First-principles data

With r²SCAN+D3, we obtain for AlLuO3 (space group R-3c) a formation energy of -3.61 eV/atom. With PBE, we obtain for LiMgPtSb (space group F-43m) a calculated bandgap of 0.00 eV. With HSE06, we obtain for Ag3Cs3P2 (space group P63/mmc) a calculated minimum vertical gap between the valence and conduction bands of 1.88 eV. Calculations on Cu2F10Mn3 (space group P-1) with r²SCAN+U yield a max. atomic moment of 4.20 μB, a magnetic polarization J of 0.80 T and an energy of the lowest non-ferromagnetic order relative to the ferromagnetic state of -49 meV per magnetic atom. With r²SCAN, we obtain for LuMgPb (space group I4/mmm) a magnetic moment per atom of 0.00 μB/atom. With HSE06, we obtain for FISr (space group P4/nmm) a calculated minimum vertical gap between the valence and conduction bands of 5.47 eV. Calculations on Ti6TlPbN (space group P4mm) with LDA yield a mass density of 8.52 g/cc and a Fermi-level density of states of 1.25 per eV per atom. Calculations on BaCu2SnS4 (space group P3121) with r²SCAN yield a formation energy of -0.97 eV/atom. Calculations on KCl3 (space group P4/nmm) with r²SCAN yield an average volume per atom of 34.1 Å3/atom. Calculations on ordered RbI0.75Br0.25 (space group Cmmm) with HSE06 yield a calculated minimum vertical gap between the valence and conduction bands of 4.87 eV. Calculations on Fe6Ga6Ti (space group P6/mmm) with r²SCAN yield a magnetic moment per atom of 1.03 μB/atom. Experimentally, LiO4PZn (Cc) has a volume of 11.97 Å³/atom (diffraction). With r²SCAN, we obtain for delta1-LiO4PZn an average volume per atom of 11.8 Å3/atom. Calculations on CdIn2Se4 (space group P-42m) with r²SCAN yield a magnetic moment per atom of 0.00 μB/atom. Calculations on Na2Cd3Mo3F18 (space group C2) with r²SCAN+U yield a formation energy of -2.66 eV/atom. With the learned potential PET-OMATPES, at its own relaxed structure and not DFT's, we obtain for BIr5PdU2 (space group P4/mmm) a mean atomic volume of the MLFF-optimized structure of 15.88 Å3/atom, a formation energy from a machine learning potential at its own optimized geometries of -0.614 eV/atom and a ML-potential decomposition energy (negative if stable, all structures relaxed with the same potential) of 58 meV per atom. With r²SCAN, we obtain for ThCu2P2 (space group Pnma) a magnetic moment per atom of 0.00 μB/atom. When GeIrLu (Pnma) is measured, the volume is 17.65 Å³/atom (diffraction). With PBEsol, we obtain for GeIrLu (space group Pnma) an average volume per atom of 17.4 Å3/atom. Calculations on CeAuSn (space group F-43m) with r²SCAN yield a mass density of 9.22 g/cc, an energy above the lowest-energy combination of other phases of 8 meV per atom and a cohesive energy of 4.44 eV/atom. With r²SCAN+U+rVV10, we obtain for Br12MoS2 (space group C2/m) (remark: the magnetic order is undecided) a max. atomic moment of 1.60 μB, a magnetic polarization J of 0.00 T and an energy of the lowest non-ferromagnetic order relative to the ferromagnetic state of -1 meV per magnetic atom. With r²SCAN+U, we obtain for Cs2FeO5P (space group Pmn21) an average volume per atom of 20.7 Å3/atom. With r²SCAN+U, we obtain for CdCrNiO4 (space group Imma) a magnetic moment per atom of 0.57 μB/atom. Calculations on cubic perovskite Cl3CsSr with HSE06 yield a calculated bandgap of 6.29 eV. With r²SCAN+U, we obtain for F6MnU (space group P21/m) a formation energy of -3.61 eV/atom. With r²SCAN+rVV10, we obtain for Br6K2Ta (space group I4/mmm) an average volume per atom of 31.2 Å3/atom.